Computed values

According to PBE+D3(BJ), Sr$_3$Fe$_2$O$_5$Br$_2$ in I4/mmm (ε_[001] = +0.75%, uniaxial) has a lattice constant a of 3.921 Å, a lattice constant c of 25.75 Å, a density of 5.155 g/cm³, a mean distance to the nearest neighbour of 2.307 Å, a shortest distance from Sr to its first shell of neighbours of 2.538 Å and a longest distance from Sr to its first shell of neighbours of 2.872 Å. In experiments on unstrained Sr3Fe2O5Br2 (I4/mmm), a = 3.955, c = 25.415 Å (diffraction).

At the DFT-PBE level, WMoCo$_2$Al$_4$ in Pmm2 (biaxially strained by +0.5% in the (001) plane) (remark: not the ground state) shows a lattice constant a of 3.526 Å, a lattice constant b of 3.878 Å, a lattice constant c of 8.194 Å, a density of 7.493 g/cm³, a mean distance to the nearest neighbour of 2.592 Å and a shortest distance from Co to its first shell of neighbours of 2.560 Å.

According to DFT (LDA), Si$_2$GeSn in Pmma has a lattice constant a of 4.001 Å, a lattice constant b of 4.056 Å, a lattice constant c of 11.51 Å, a density of 4.399 g/cm³, a mean distance to the nearest neighbour of 2.438 Å and a shortest distance from Si to its first shell of neighbours of 2.384 Å.

At the DFT-PBE level, Ag$_3$Ga$_3$Sn$_2$ in Pmm2 (at 1 GPa) shows a lattice constant a of 4.627 Å, a lattice constant b of 5.830 Å, a lattice constant c of 6.096 Å, a density of 7.777 g/cm³, a mean distance to the nearest neighbour of 2.884 Å and a shortest distance from Sn to its first shell of neighbours of 2.978 Å.

According to DFT-r2SCAN, MgSnGe$_2$Sb$_4$ in Cm (ε_[010] = +3%, uniaxial) has a lattice constant a of 11.41 Å, a lattice constant b of 6.423 Å, a lattice constant c of 8.118 Å, a density of 5.960 g/cm³, a mean distance to the nearest neighbour of 2.840 Å and a shortest distance from Mg to its first shell of neighbours of 2.917 Å.

According to PBE+D3(BJ), InBi3Te3 in R3m (+1% biaxial strain in the (0001) plane) has a lattice constant a of 4.353 Å, a lattice constant c of 41.46 Å, a density of 8.233 g/cm³, a mean distance to the nearest neighbour of 3.095 Å, a shortest distance from In to its first shell of neighbours of 2.995 Å and a longest distance from In to its first shell of neighbours of 3.246 Å.

According to DFT (LDA), BaCu$_3$O$_4$ in Cmmm has a lattice constant a of 5.420 Å, a lattice constant b of 10.85 Å, a lattice constant c of 3.859 Å, a density of 5.737 g/cm³, a mean distance to the nearest neighbour of 2.000 Å and a shortest distance from O to its first shell of neighbours of 1.886 Å. When it is measured, a = 5.54, b = 10.97, c = 3.94 Å (diffraction, on the paper's own axes).

According to PBE+D3(BJ), MoReS$_2$Se$_2$ in P3m1 has a lattice constant a of 3.168 Å, a lattice constant c of 24.87 Å, a density of 7.748 g/cm³ and a mean distance to the nearest neighbour of 2.452 Å.

According to DFT-PBEsol, TlAsGe$_2$N$_4$ in I$\bar{4}$ (at 8 GPa) has a lattice constant a of 5.336 Å, a lattice constant c of 7.064 Å, a density of 7.934 g/cm³, a mean distance to the nearest neighbour of 1.988 Å, a shortest distance from N to its first shell of neighbours of 1.865 Å and a longest distance from N to its first shell of neighbours of 1.896 Å.

At the PBE+U level, CsZnVF$_6$ in Imma shows a lattice constant a of 7.417 Å, a lattice constant b of 7.626 Å and a lattice constant c of 10.66 Å.

At the DFT-PBE level, SnGeSiN4 in Pm shows a lattice constant a of 8.161 Å, a lattice constant b of 3.152 Å, a lattice constant c of 8.217 Å, a density of 4.920 g/cm³, a mean distance to the nearest neighbour of 1.817 Å and a β of the conventional cell of 118.4 °.

According to PBE+D3(BJ), 1T-SnSe$_2$ in P$\bar{3}$m1 has a lattice constant a of 3.835 Å, a lattice constant c of 6.000 Å, a density of 6.013 g/cm³ and a mean distance to the nearest neighbour of 2.727 Å. Measurements on it find a = 3.81, c = 6.14 Å (single crystal) and a density of 6.01 g/cm³ (trigonal).

At the DFT-PBE level, PtPdNi$_4$ in R$\bar{3}$m shows a lattice constant a of 4.357 Å, a lattice constant c of 14.74 Å, a density of 11.02 g/cm³ and a mean distance to the nearest neighbour of 2.384 Å.

According to DFT-PBE, Y3Mn8B6 in Fmmm has a lattice constant a of 5.144 Å, a lattice constant b of 9.311 Å and a lattice constant c of 17.18 Å.

According to DFT-PBE, Hf5CN4 in R-3m (+1.5% uniaxial strain along [1-100]) has a lattice constant a of 3.261 Å, a lattice constant c of 39.24 Å, a density of 13.37 g/cm³, a mean distance to the nearest neighbour of 2.268 Å, a shortest distance from N to its first shell of neighbours of 2.263 Å and a longest distance from N to its first shell of neighbours of 2.340 Å.

At the rVV10 level, GeScSb$_3$S$_7$ in P3m1 (ε_[0001] = -3%, uniaxial) shows a lattice constant a of 3.930 Å, a lattice constant c of 20.91 Å, a density of 4.199 g/cm³, a mean distance to the nearest neighbour of 2.682 Å, a shortest distance from S to its first shell of neighbours of 2.536 Å and a longest distance from S to its first shell of neighbours of 2.973 Å.